Q: What does r2SCAN+rVV10 give for ZrSiTe (space group I4/mmm)?
A: The atomic volume is 22.9 Å³/atom.
When ZrSiTe (P4/nmm) is measured, the volume is 21.66 Å³/atom (295 K, diffraction).

Q: What does DFT (PBEsol) give for Hf3SnC (space group Pm-3m)?
A: The atomic volume is 17.9 Å³/atom.

Q: What does DFT (r2SCAN) give for Cu3VSe4 (space group Pmn21)?
A: The atomic volume is 21.3 Å³/atom.

Task: estimate the DFT (r2SCAN) result for NbOsB (space group P-62m).
Answer: atomic volume 12.4 Å³/atom

Task: estimate the DFT (r2SCAN) result for MoGeSi (space group P4/nmm).
Answer: atomic volume 14.3 Å³/atom

Task: estimate the r2SCAN+rVV10 result for K2BH4 (space group P3m1).
Answer: atomic volume 21.0 Å³/atom

Q: What does DFT (r2SCAN) give for YTiO3Cl (space group C2/m)?
A: The atomic volume is 14.9 Å³/atom.

Task: estimate the DFT (r2SCAN) result for Zn2In(BO3)Br2 (space group R3).
Answer: atomic volume 23.3 Å³/atom

Q: What does DFT (r2SCAN) give for Ag2CdZn (space group Fm-3m)?
A: The atomic volume is 17.2 Å³/atom.

Q: What does DFT (PBEsol) give for PtAsS (space group P213)?
A: The atomic volume is 17.4 Å³/atom.

Task: estimate the DFT (r2SCAN) result for beta-K2CO3.
Answer: atomic volume 15.5 Å³/atom
When K2CO3 (P21/c) is measured, the volume is 15.71 Å³/atom (diffraction).

Q: What does DFT (r2SCAN) give for Li2CuO2 (space group C2/m)?
A: The atomic volume is 9.2 Å³/atom.
In experiments on Li2CuO2 (Immm), the volume is 9.85 Å³/atom (diffraction).

Task: estimate the DFT (r2SCAN) result for MgZrTa2O8 (space group C2/c).
Answer: atomic volume 11.5 Å³/atom

Q: What does hybrid DFT (HSE06) give for B1 MgO?
A: The atomic volume is 9.3 Å³/atom.
As measured, MgO (Fm-3m) has a volume of 9.35 Å³/atom (300 K, diffraction).

Task: estimate the DFT (r2SCAN) result for RaGaH3 (space group R3m).
Answer: atomic volume 16.6 Å³/atom

Task: estimate the DFT (r2SCAN) result for TlTaO3 (space group Pm-3m).
Answer: atomic volume 13.2 Å³/atom

Q: What does r2SCAN+rVV10 give for CsPdTlP2 (space group Cmcm)?
A: The atomic volume is 27.3 Å³/atom.

Q: What does DFT (PBEsol) give for CsHBr2 (space group P4/mmm)?
A: The atomic volume is 36.7 Å³/atom.

Q: What does rev-vdW-DF2 give for Ge2ICl7 (space group Pm)?
A: The atomic volume is 31.8 Å³/atom.

Q: What does DFT (r2SCAN) give for Li3Ni2Si2 (space group R-3m)?
A: The atomic volume is 11.8 Å³/atom.

Task: estimate the r2SCAN+rVV10 result for YAgSe2 (space group P-3m1).
Answer: atomic volume 23.7 Å³/atom

Task: estimate the DFT (r2SCAN) result for LiZr3Fe8 (space group P-4m2).
Answer: atomic volume 14.4 Å³/atom

Task: estimate the DFT (PBEsol) result for YPt3H (space group R3m).
Answer: atomic volume 14.2 Å³/atom

Q: What does DFT (r2SCAN) give for AgAlSiTe4 (space group I-4)?
A: The atomic volume is 32.1 Å³/atom.

Task: estimate the DFT (r2SCAN) result for Ni4P3S5 (space group R3).
Answer: atomic volume 14.4 Å³/atom

Task: estimate the DFT (r2SCAN) result for CuTeCl (space group Cmcm).
Answer: atomic volume 25.8 Å³/atom

Q: What does DFT (r2SCAN) give for Li2AuH2 (space group I4/mmm)?
A: The atomic volume is 10.8 Å³/atom.

Q: What does DFT (PBEsol) give for Sc3AlBr3 (space group Pm-3m)?
A: The atomic volume is 23.2 Å³/atom.

Q: What does DFT (r2SCAN) give for ZnZrO3 (space group R3c)?
A: The atomic volume is 11.7 Å³/atom.

Task: estimate the r2SCAN+D4 result for NbCO4 (space group Cmm2).
Answer: atomic volume 15.3 Å³/atom

Q: What does r2SCAN+rVV10 give for Na3AuTe (space group P4/nmm)?
A: The atomic volume is 27.2 Å³/atom.

Q: What does DFT (r2SCAN) give for KNaB2O4 (space group R-3)?
A: The atomic volume is 12.6 Å³/atom.